First-principles data

According to HSE06, Cl3ILi4 (space group Pm-3m) has a theoretical energy band gap of 6.6 eV.
According to r2SCAN, Ti3Mo4B8C2 (space group Immm) has a cell volume per atom of 9 A^3/atom.
At the r2SCAN+rVV10 level, AgAuCs3I5 (space group Pnma) shows a formation energy per atom of -1.1 eV atom⁻¹.
According to r2SCAN, O8PbSi3 (space group Immm) has a net magnetic moment μ of 0.0 Bohr magnetons per atom.
According to r2SCAN+rVV10, BaHg2Bi2 (space group R-3m) has a calculated density of 10.11 g cm⁻³, an energy relative to competing phases of 7 meV per atom, an atomisation energy per atom of 2.23 eV atom⁻¹ and a DOS(EF) of 0.289 per eV per atom.
According to r2SCAN, quasi-harmonic to first order, BNTi2 (space group Cmcm) has a r²SCAN orientation-averaged coefficient of linear thermal expansion at 300 K of 6.1 10⁻⁶/K, an average linear thermal expansion coefficient from 300 to 1000 K calculated with r2SCAN of 7.7 10⁻⁶/K and an average Grüneisen parameter at 300 K (r2SCAN) of 1.45.
At the r2SCAN+D4 level, lautite (AsCuS) (space group Pnma) shows a calculated density of 4.97 g cm⁻³ and an energy relative to competing phases of -24 meV per atom. In experiments on AsCuS (lautite, Pna21), the density is 4.878 g/cm³ (from X-ray cell).
According to linear response in r2SCAN, InLaPd (space group P-62m) has a λ of 1.10. In experiments on InLaPd (P-62m), the electron–phonon coupling constant is 0.57 (polycrystal, by McMillan's formula, McMillan formula from Tc and calorimetric Debye temperature).
According to a learned potential, Reuss's bound at 300 K, on a structure that the potential relaxed and DFT didn't, Ba2CoMoO6 (space group Fm-3m) has a Reuss-averaged bulk modulus BR at 300 K (ML potential) of 139.9 GPa.
At the r2SCAN level, YIr2B2C (space group I4/mmm) shows a net magnetic moment μ of 0.0 Bohr magnetons per atom.
According to r2SCAN, F2KTl (space group Fm-3m) has a calculated density of 6.48 g cm⁻³, an energy relative to competing phases of 117 meV per atom and an atomisation energy per atom of 3.46 eV atom⁻¹.
At the r2SCAN level, Cr2NiS4 (space group C2/m) shows a conduction-band density of states effective mass of 1.81 mₑ, a m*e along the lightest axis of 1.03 mₑ, an effective electron mass mn* in the direction of largest mass of 3.19 mₑ, an energy separation to the next conduction band at the CBM of 0.36 eV, a hole DOS mass of 1.93 mₑ and a hole effective mass in the lightest direction of 0.62 mₑ.
According to PBEsol, As2Cu2Li2Y (space group R-3m) has a cell volume per atom of 15 A^3/atom.
According to r2SCAN+rVV10, αII-O5PV has an orientation-averaged dn/dp of 21.63 10⁻³ per GPa, a max. stress optical coefficient (SOC) of 6.63 per TPa, a largest longitudinal-mode acousto-optic figure of merit of 40.5 10⁻¹⁵ s³/kg and a maximum n⁷p²/(ρv) for Brillouin scattering of 792 10⁻⁹ m² s/kg.
At the r2SCAN level, Bi2MoZr6 (space group P-62m) shows a formation energy per atom of -0.3 eV atom⁻¹.
According to r2SCAN, Mg2PdSb (space group F-43m) has a cell volume per atom of 20 A^3/atom.
At the r2SCAN level, Rb2Se (space group Pnma) shows a net magnetic moment μ of 0.0 Bohr magnetons per atom.
According to r2SCAN, NaNi2O4 (space group Pm) has a formation energy per atom of -1.2 eV atom⁻¹.
According to r2SCAN+rVV10, CsCuMgTe2 (space group P2/m) has a net magnetic moment μ of 0.0 Bohr magnetons per atom.
At the r2SCAN+rVV10 level, NSbTh (space group P4/nmm) shows a photon-energy span of the hyperbolic band of 1.65 eV, a C* of 14, a L* colour parameter of 71, a red–green coordinate a* of 9, a CIELAB b* of 11 and a smallest principal plasma frequency ħω_p of 1.19 eV.
At the r2SCAN+rVV10 level, ClNZn2 (space group I-42d) shows a cell volume per atom of 16 A^3/atom.
At the r2SCAN level, TaTiZn (space group I4mm) shows a cell volume per atom of 16 A^3/atom.
According to r2SCAN, Ge2O6Pt (space group P42/mnm) has a Debye sound velocity of 4.22 km/s, a maximum speed of sound in any direction of 8.56 km/s, a slowest speed of sound in any crystal direction of 2.21 km/s, a Zac (polycrystalline) of 58.7 MRayl and a κ_min (Cahill, 300 K) of 1.41 W/mK.
According to r2SCAN, CuLa (space group Cmcm) has a cell volume per atom of 25 A^3/atom.
According to r2SCAN, YPd2Bi (space group Fm-3m) has a net magnetic moment μ of 0.0 Bohr magnetons per atom.
At the r2SCAN, for the best-conducting or the mean polarisation level, Ga3Mg5 (space group I4/mcm) shows a lowest plasmon resonance energy (max-conductivity or avg. polarization) of 12.84 eV.
At the r2SCAN+rVV10 level, Tl2PbSe2 (space group P-3m1) shows a formation energy per atom of -0.5 eV atom⁻¹.
According to a switching path (energies and Berry phases in r2SCAN), BiO3Zn (space group R3) has an intrinsic ferroelectric switching field Esw of 23.5 MV/cm.
At the r2SCAN level, ClO2PbY (space group I4mm) shows a calculated density of 6.18 g cm⁻³, an energy relative to competing phases of 90 meV per atom and an atomisation energy per atom of 5.32 eV atom⁻¹.
According to r2SCAN, AlBeOs2 (space group Fm-3m) has a theoretical energy band gap of 0.0 eV.
According to at 800 nm, r2SCAN carried to HSE06's gap by Miller's rule, H3NO3Sb2 (space group P31m) (wavelength: 800) has a highest phase-matchable effective SHG coefficient at 800 nm of 0.85 pm/V, a phase-matched figure of merit d_eff²/n³ at 800 nm of 0.10 pm²/V², a powder-averaged SHG coefficient at 800 nm of 1.93 pm/V and a maximum SHG coefficient d for parallel pump and harmonic polarizations at 800 nm of 3.88 pm/V.
At the r2SCAN+D4 level, Bi4I2S (space group C2/m) shows a conduction-band density of states effective mass of 0.14 mₑ, a minimum CB to CB+1 separation ΔE_min around the CBM of 0.54 eV, a m*e along the lightest axis of 0.13 mₑ, an effective electron mass mn* in the direction of largest mass of 0.25 mₑ, an energy separation to the next conduction band at the CBM of 0.63 eV and a hole DOS mass of 0.21 mₑ.